DFT results

With DFT-PBEsol, we obtain for hexagonal HfTa₅N₆ in No. 187 a density of 15.26 g/cm³, a mean distance to the nearest neighbour of 2.194 Å, a lattice constant a of 2.966 Å, a lattice constant c of 16.67 Å and a mean distance from the Ta site to its 6 nearest neighbours of 2.199 Å.

With DFT (r2SCAN), we obtain for tetragonal NaLiTe in No. 129 a computed band gap of 2.9 eV.

With SevenNet-0 (machine-learned potential), we obtain for hcp Ni in No. 194 a shear modulus (Hill average) of 85.51 GPa, a Young's modulus (Hill average) of 226.6 GPa, an energy relative to the fcc structure of 2.84 meV/atom, a Poisson's ratio (Hill average) of 0.325, a longitudinal speed of sound in a polycrystal of 6.044 km/s and a transverse speed of sound in a polycrystal of 3.078 km/s. As measured, Ni (Fm-3m) has a shear modulus of 76 GPa (electroformed), a Young's modulus of 210 GPa (approximate), a Poisson's ratio of 0.312 (293 K, unmagnetised, soft) and a transverse speed of sound of 2960 m/s (from measured elastic properties). As measured, Ni (phase not stated) has a longitudinal speed of sound of 6.04 km/s (bulk (plate) velocity).

Calculations on GeSiO4 in Cmmm (+1.5% uniaxial strain along [100]) with rigid-ion Morse (force field) yield a volume of 9 Å³ per atom.

Calculations on rock-salt InSb (under uniaxial strain of +0.5% in the [111] direction) with DFT-PBEsol (remark: without LO-TO splitting) yield a highest zone-center phonon of 111 cm⁻¹. As measured, unstrained InSb (F-43m) has a highest zone-centre phonon of 184.8 cm⁻¹.

With GFN1-xTB (tight binding), we obtain for orthorhombic In₃P₂As in No. 44 a shear modulus (Hill average) of 20.50 GPa, a Young's modulus (Hill average) of 55.43 GPa, a Poisson's ratio (Hill average) of 0.352, a Vickers hardness (empirical estimate) of 3.096 GPa, a longitudinal speed of sound in a polycrystal of 4.264 km/s and a transverse speed of sound in a polycrystal of 2.039 km/s.

Calculations on Sn2GeSi in P-4m2 (at 1.5 GPa) with PBE+D3 yield a computed band gap of 0.0 eV.

Calculations on hexagonal NbCrSe₂ in No. 187 with DFT-PBEsol (remark: not the ground state) yield a density of states within about 0.2 eV of the Fermi level of 0.395 states/eV per atom, a mean Fermi velocity of 3.468 10⁵ m/s, a spin polarisation near the Fermi level of 37.49 % and a largest spin moment on one atom of 3.429 μB.